Calculations on LiGdSi2N4 in Pca21 with DFT (r2SCAN) yield a volume of 11.1 Å³ per atom. Calculations on Cu2Se2SiTe2Zn in #5 with DFT (r2SCAN) yield a volume of 23.8 Å³ per atom. With DFT (r2SCAN), we obtain for AlH2OsTh in #194 a volume of 13.7 Å³ per atom. With hybrid DFT (HSE06), we obtain for AlBe2Cu3Hg2In2Te10 in #5 a volume of 28.9 Å³ per atom. With r2SCAN+rVV10, we obtain for rubidium sesquioxide in #1 a volume of 18.9 Å³ per atom. Measurements on Rb4(O2)3 (I-43d) find a volume of 20.03 Å³/atom (diffraction). With DFT (r2SCAN), we obtain for SSeZr in #164 a volume of 25.4 Å³ per atom. With DFT (r2SCAN), we obtain for Ca2Ir2Ni10Y3 in #44 a volume of 15.9 Å³ per atom. With DFT (r2SCAN), we obtain for PtTa4Zn2 in #71 a volume of 16.4 Å³ per atom. Calculations on NiTc2O8 in C2/m with r2SCAN+U+rVV10 yield a volume of 14.3 Å³ per atom. Calculations on ordered SrHf0.5Ti0.5O3 in #14 with DFT (r2SCAN) yield a volume of 12.8 Å³ per atom. Calculations on TaTe4Ti4 in #87 with DFT (r2SCAN) yield a volume of 23.4 Å³ per atom. Calculations on Zn2Ta2NF11 in Cmme with hybrid DFT (HSE06) yield a volume of 15.7 Å³ per atom. With r2SCAN+rVV10, we obtain for BiGeTe3 in C2/m a volume of 34.5 Å³ per atom. Calculations on Al2Mg2Se5 in #5 with r2SCAN+rVV10 yield a volume of 25.4 Å³ per atom. Calculations on SeTa2 in #129 with DFT (r2SCAN) yield a volume of 19.5 Å³ per atom. In experiments on it, the volume is 18.67 Å³/atom (diffraction). Calculations on Cu32MgO32Sr15 in #115 with B3LYP yield a volume of 15.3 Å³ per atom.